Mo2S3Se (space group P3m1), at 1.5 GPa / PBE+D3(BJ) / calculated band gap 0.59 eV; vs experimental value: Mo2S3Se (alloy, P63/mmc): optical gap = 1.79 eV (1 layer, photoluminescence)
8H-SiC (space group P63mc), -0.5% uniaxial strain along [1-100] / GGA-PBE / average volume per atom 10.5 Å³ per atom; vs experimental value: unstrained SiC (8-layer polytype, P63mc): volume = 10.34 Å³/atom (diffraction)
VHfZrNbO8 (space group I-4) / r²SCAN / total magnetic moment per atom 0.17 μB/atom
Pd4Ni3 (space group R-3m), ISPIN = 1 / GGA-PBE (remark: doubtful: it includes the strain energy of another functional's geometry) / ΔE relative to the ferromagnetic (FM) start 102.9 meV per Ni atom
ordered Mo0.5W0.5Ru2Co (space group P-6m2), biaxially strained by +1% in the (0001) plane / PET-OMat-S (machine-learned potential) / elastic strain energy 3.543 meV/atom / average in-plane stress (σxx + σyy)/2 (tensile > 0) 4.091 GPa
CPb3 (space group Pm) / DFT-LDA / calculated band gap 0.00 eV
Ge2SnS2Te (space group Imm2) / GGA-PBEsol / mass density 5.432 g/cm3 / average nearest-neighbor distance 2.676 angstrom / lattice parameter a 3.976 angstrom / b 5.703 angstrom / unit-cell edge length c 12.29 angstrom / average distance from the Ge site to its 6 nearest neighbors 2.829 angstrom
ScAl2B2N5 (space group R3m) / GGA-PBEsol (remark: without LO-TO splitting) / maximum zone-center phonon frequency (no LO-TO splitting) 1136 1/cm
InGaAlSb3 (space group Imm2), biaxially strained by +2% in the (100) plane, cell otherwise fixed / GGA-PBEsol / elastic strain energy 8.408 meV/atom / average in-plane stress (σxx + σyy)/2 (tensile > 0) 2.064 GPa
ZrMoN2 (space group P-3m1), biaxially strained by +1.5% in the (11-20) plane, cell otherwise fixed / GGA-PBE / average DOS within approximately ±0.2 eV of the Fermi level 0.327 states/eV per atom / elastic strain energy 10.63 meV/atom / average in-plane stress (σxx + σyy)/2 (tensile > 0) 10.13 GPa
Ga2BSb3 (space group P3m1), at 1.5 GPa / r²SCAN (remark: doubtful) / mass density 5.781 g/cm3
InF3 (indium(III) fluoride) (space group R-3c), at p = 12 GPa / PET-OMAD-S (machine-learned potential) / average volume per atom 12.0 Å³ per atom; vs experimental value: InF3 (R-3c) at ambient pressure: volume = 15.19 Å³/atom (diffraction)
HfNbTi2O8 (space group Cmm2) / GGA-PBEsol / calculated band gap 0.00 eV
ordered In0.25Al0.75N (space group Cm), -3% [010] uniaxial strain / PET-MAD-S 1.6 (machine-learned potential) / average volume per atom 11.4 Å³ per atom
LiVF3 (space group R-3), biaxially strained by +1% in the (0001) plane / GGA-PBEsol / calculated band gap 1.96 eV
VSbCl (space group P3m1) / PBE+D3(BJ) (remark: not the ground state) / total magnetic moment per atom 0.37 μB/atom
ordered PbS0.5Se0.5, ultrathin sheet / r²SCAN (remark: doubtful) / conduction band minimum below the vacuum level 2.78 eV
NbWCo4 (space group F-43m), +3% uniaxial strain along [001] / GGA-PBEsol / average volume per atom 12.0 Å³ per atom
ordered Mg0.5Zn0.5Cl2 (space group P-4m2), +1% [110] uniaxial strain / HSE06@PBE / calculated band gap 5.62 eV
BaSc2NbO6 (space group R32) / MACE-MPA-0 (machine-learned potential) / lowest zone-center optical phonon frequency (negative if imaginary) -252.4 1/cm
alpha-quartz silicon dioxide, biaxially strained by -1% in the (0001) plane / PET-OMAD-S+D3(BJ) (machine-learned potential) / elastic strain energy 0.634 meV/atom / average in-plane stress (σxx + σyy)/2 (tensile > 0) -0.841 GPa
Sn11Si (space group Cm) / GFN1-xTB (tight binding) / Hill shear modulus 18.37 GPa / Hill-averaged Young's modulus 49.69 GPa
K2CuBiI6 (space group Fm-3m) / GGA-PBEsol / average volume per atom 40.6 Å³ per atom
FeNiB (space group Ima2) / SCAN / calculated band gap 0.00 eV